radium actinium bismuth oxide (Ra$_{2}$AcBiO$_{6}$) in #225 / HSE06 / computed lowest direct bandgap: 3.84 eV
Y2Te3 in C2/m / HSE06 / computed lowest direct bandgap: 0.27 eV
cesium telluride (Cs$_{2}$Te$_{3}$) in #36 / HSE06 / computed lowest direct bandgap: 1.31 eV
magnesium zirconium bromide (Mg$_{2}$ZrBr$_{6}$) in #160 / HSE06 / computed lowest direct bandgap: 1.77 eV
zinc beryllium selenide (ZnBeSe$_{2}$) in #122 / HSEsol / computed lowest direct bandgap: 3.45 eV / crystallographic density D$_{x}$: 4.99 g cm⁻³ / formation energy with respect to competing phases: 11 meV per atom
GdThSbO$_{2}$ in #64 / r²SCAN / computed lowest direct bandgap: 0.92 eV
BeSiF$_{6}$ in #148 / r2SCAN0 / computed lowest direct bandgap: 12.86 eV / crystallographic density D$_{x}$: 3.49 g cm⁻³ / formation energy with respect to competing phases: 95 meV per atom
rubidium silver vanadium sulfide (RbAg$_{2}$VS$_{4}$) in #121 / HSE06 / computed lowest direct bandgap: 0.57 eV
silver zirconium fluoride (Ag$_{2}$ZrF$_{8}$) in #97 / HSE06 / computed lowest direct bandgap: 3.19 eV
potassium magnesium hydride in #221 / HSE06 / computed lowest direct bandgap: 5.82 eV / crystallographic density D$_{x}$: 1.72 g cm⁻³
N2SeS2O2 in P21 / r2SCAN+D4 / computed lowest direct bandgap: 1.67 eV
NiAl(BO$_{3}$)(CO$_{3}$) in #148 / r²SCAN / computed lowest direct bandgap: 1.85 eV
cesium beryllium fluoride (CsBeF$_{3}$) in #62 / HSE06 / computed lowest direct bandgap: 9.23 eV
Cd2Cr4SeS7 in R3m / r²SCAN / computed lowest direct bandgap: 1.36 eV
gadolinium bismuth oxide (GdBiO$_{3}$) in #148 / HSE06 / computed lowest direct bandgap: 3.89 eV [observed: GdBiO3 (fluorite-type cubic, Fm-3m): band gap = 2.25 eV (powder, UV-Vis diffuse reflectance)]
cobalt manganese selenide (CoMnSe$_{2}$) in #160 / r²SCAN / computed lowest direct bandgap: 1.27 eV